Simulation summary

Formula, Symmetry, Case, observed, Theory, Remark, Result
Co₂Cu, "P2/m, monoclinic", "(001) facet, 18.5 Å film", -, GGA-PBE, -, work function Φ 4.88 eV
ordered Sn₀.₅Si₀.₅O₂, "P2₁, monoclinic", -, -, GGA-PBE, -, me* 0.59 m0
ordered Sn₀.₅Si₀.₂Ge₀.₃, "R3m, rhombohedral", -, -, GGA-PBEsol, -, theoretical density 5.147 g/cm³; mean NN distance 2.571 angstrom; cell length a 4.267 angstrom; lattice parameter c 53.27 angstrom; mean separation ⟨d⟩ between germanium and its 4 closest neighbors 2.563 angstrom; mean separation ⟨d⟩ between silicon and its 4 closest neighbors 2.559 angstrom
2H-ZnSe, -, "(101̄0) facet, 10.4 Å film", ZnSe (F-43m): ionisation energy = 6.76 eV, GGA-PBE, -, valence band maximum below the vacuum level 5.65 eV
ordered MnS₀.₅Se₀.₅, "P3m1, trigonal", "(112̄0) facet, 6.0 Å film", -, GGA-PBEsol, not the ground state, work function Φ 4.98 eV
La₂AgCuSi₂, "P6̄m2, hexagonal", -, -, MACE-MPA-0 (machine-learned potential), -, volume per atom 22.9 Å³ per atom
β-Si3N4, P63/m, "neutral N vacancy (site 1 of 2), 28-atom cell, Si-rich", -, DFT-LDA, -, formation enthalpy 3.74 eV
ordered PtGe₀.₅Si₀.₅, "Pmn2₁, orthorhombic", "(100) facet, 7.3 Å film", -, rSCAN, -, work function Φ 4.91 eV
bcc Ta, -, -, volume = 18.06 Å³/atom (diffraction), GGA-PBEsol, -, volume per atom 17.7 Å³ per atom
HfZr2N3, I4/mmm, "(001) surface, 6.9 Å film", -, r²SCAN, doubtful: it includes the strain energy of another functional's geometry, surface energy γ 1.65 J/m²
Pb₂HfTiO₆, "Pmm2, orthorhombic", "vanadium-on-Ti substitution, 1 in 4", -, GGA-PBEsol, -, cell length a 4.009 angstrom; length of lattice vector b 7.912 angstrom; lattice parameter c 4.225 angstrom; mean dopant-site bond length (CN = 5) 1.912 angstrom; change in cell volume per atom -0.053 %
fcc Co, -, "(001) facet, 12.1 Å film", -, GGA-PBEsol, -, mean NN distance 2.419 angstrom; separation of the film's two opposite outermost atomic planes 10.27 angstrom; minimum interatomic distance 2.402 angstrom
FeBr₃, "R3̄, rhombohedral", "2D slab, 1 layer", -, rev-vdW-DF2, -, mean NN distance 2.530 angstrom; thickness d from the bottommost to the topmost atom 2.951 angstrom; cell length a 6.406 angstrom
TaC, "F4̄3m, cubic", "neutral Fᵢ, 32-atom cell", -, GGA-PBE, -, density of states within about 0.4 eV of the Fermi energy 0.368 states/eV per atom
NiCrO₄, "C2/m, monoclinic", -, -, DFT-LDA, -, density of states within about 0.2 eV of the Fermi energy 0.551 states/eV per atom; spin polarisation of the electronic states near the Fermi level 63.01 %; max. atomic spin moment ms 1.495 Bohr magnetons
half-Heusler TaRuSb, -, -, -, PBE0, -, calculated widest band gap in the vicinity of the Fermi level 1.976 eV; calculated highest occupied to lowest unoccupied eigenvalue gap 1.976 eV
FeB-type HfSi, -, "(100) facet, 6.8 Å film", -, DFT-LDA, -, density of states within about 0.2 eV of the Fermi energy 0.476 states/eV per atom
SiGe₃N₄O₂, "P1, triclinic", -, -, GGA-PBEsol, -, theoretical density 4.153 g/cm³; mean NN distance 1.735 angstrom; cell length a 5.058 angstrom; length of lattice vector b 5.431 angstrom; lattice parameter c 5.437 angstrom; mean separation ⟨d⟩ between germanium and its 4 closest neighbors 1.814 angstrom
PbSi₃Ge₄, "P4̄3m, cubic", -, -, GGA-PBE, -, calculated bandgap 0.00 eV
ordered Cd₀.₂₅Zn₀.₇₅O, "Amm2, orthorhombic", -, -, SevenNet-l3i5 (machine-learned potential), -, volume per atom 14.1 Å³ per atom
Sb₈SeSTe₁₀, "P1̄, triclinic", -, -, DFT-LDA, doubtful: it includes the strain energy of another functional's geometry, mixing energy relative to Sb₄SeTe₅ and Sb₄STe₅ in the C2/m structure 0.588 meV/atom
SnSi2, C2/m, -, -, GGA-PBE, -, enthalpy of formation 0.11 eV/atom
NiAsP, Pca21, "(010) surface, 5.6 Å film", -, GGA-PBEsol, -, work function Φ 4.61 eV
PdPTe, "Cm, monoclinic", "(010) facet, 9.1 Å film", -, DFT-LDA, -, mean NN distance 2.426 angstrom; separation of the film's two opposite outermost atomic planes 7.367 angstrom; minimum interatomic distance 2.303 angstrom
delta-MoN, "P6₃mc, hexagonal", "In_{Mo} (site 1 of 2), 1 in 16", -, GGA-PBEsol, doubtful: it includes the strain energy of another functional's geometry, ΔE_sub 4.11 eV
Ge₃N₄, "I4̄3d, cubic", "neutral V_{N}, 28-atom cell", -, GGA-PBEsol, -, total spin magnetic moment of the cell 0.926 Bohr magnetons; max. atomic spin moment ms 0.193 Bohr magnetons
Cs3RbCl2Br2, I4/mmm, -, -, PET-OMAD-S (machine-learned potential), -, polycrystalline transverse sound velocity 1.340 km s⁻¹; elastic Debye temperature θD 127.6 K
CoAgSn2, Pmn21, "(100) surface, 3.9 Å film", -, GGA-PBEsol, -, surface energy γ 0.85 J/m²
Mg₂CdO₃, "P3̄m1, trigonal", "(101̄0) facet, 8.1 Å film", -, GGA-PBE, -, mean NN distance 2.011 angstrom; separation of the film's two opposite outermost atomic planes 6.986 angstrom; minimum interatomic distance 1.902 angstrom
Ge4TeSe3, -, sheet, -, GGA-PBE, -, valence band maximum below the vacuum level 4.39 eV
Na₂CdPb, "F4̄3m, cubic", "(110) facet, 5.3 Å film", -, GGA-PBE, -, surface energy γ 0.27 J/m²
SnSe₂, -, "Br_{Se} in a sheet, 12.5% Br", -, GGA-PBE, -, thickness d from the bottommost to the topmost atom 3.461 angstrom; mean dopant-site bond length (CN = 3) 2.967 angstrom; relative variation of the area per atom 1.867 %